First-principles data

With HSEsol, we obtain for ordered TaPdGe0.5Si0.5 (Pmc2_1, #26) a theoretical band gap E_g of 0.00 eV.
With r2SCAN meta-GGA, we obtain for Sc6C (P-31m, #162) an average volume per atom of 22.4 Å3/atom.
Calculations on C22Br14 (C2/m, #12) with ωB97X yield a theoretical band gap E_g of 6.70 eV.
Calculations on In5AlAs6 (Pm, #6) with r2SCANh yield a theoretical band gap E_g of 0.86 eV.
With r2SCAN meta-GGA, we obtain for InAl2B2As5 (R3m, #160) a formation enthalpy of -0.08 eV per atom.
Calculations on Cd2MgSSe2 (P-3m1, #164) with r2SCAN meta-GGA yield a K_0 of 73 GPa.
Calculations on Ce2N2Cl5 (Cmmm, #65) (under 3 GPa) with r2SCAN meta-GGA yield a lattice constant a of 8.246 angstrom, a b lattice parameter of 13.47 angstrom, a c-axis length of 3.986 angstrom, a density of 3.642 g/cc, a mean NN distance of 2.425 angstrom and a d_min(Ce–first shell) of 1.993 angstrom.
With MACE-MPA-0 (machine-learned potential), we obtain for Ge2SnO4 (C2/m, #12) a lowest optical-branch frequency at the BZ center (negative for an imaginary mode) of 86.56 cm⁻¹.
With DFT (PBEsol), we obtain for Cs2CuBiCl6 (I4/mmm) (on the lattice of Cs2CuAuCl6) a VRH shear modulus G of 14.54 GPa, an E_Hill of 38.80 GPa, an elastic constant C11 of 77.87 GPa, an elastic constant C12 of 45.49 GPa and an elastic constant C13 of 24.64 GPa.
With DFT (PBEsol), we obtain for ScSiGeTaO8 (I-4m2, #119) an average electron effective mass of 1.81 m_0.
With HISS, we obtain for NbPdSi (Pnma, #62) (+2% uniaxial deformation along [100]) a theoretical band gap E_g of 0.00 eV.
With r2SCAN+rVV10, we obtain for MoRu3Ni2 (Amm2, #38) (+1% uniaxial deformation along [100]) a density of electronic states g(E) within roughly 0.2 eV on either side of the Fermi level of 1.000 states/eV per atom, a ΔE vs. the undeformed cell of 1.675 meV/atom and a uniaxial stress (+ tensile, − compressive) of 4.281 GPa.
Calculations on ilmenite-type MnGeO3 (R-3) (-0.5% biaxial strain in the (0001) plane) with SevenNet-0 (machine-learned potential) yield an average volume per atom of 10.9 Å3/atom. Measurements on unstrained MnGeO3 (Pbca) find a volume of 12.20 Å³/atom (diffraction).
Calculations on Ba6SbP5 (P31m, #157) with GAM yield an average electron effective mass of 0.40 m_0.
With PET-MAD-S 1.6 (machine-learned potential), we obtain for W2ReS6 (P-6m2, #187) (remark: doubtful: it includes the strain energy of another functional's geometry) a formation enthalpy of -0.74 eV per atom.
Calculations on In3Ga5N7Sb (Pm) with DFT (PBEsol) yield a reflectance at 589 nm of 26.32 %, a refractive index at 589 nm of 2.751, a k (589 nm) of 0.930, a refractive index at 193 nm of 1.868 and a k (193 nm) of 1.451.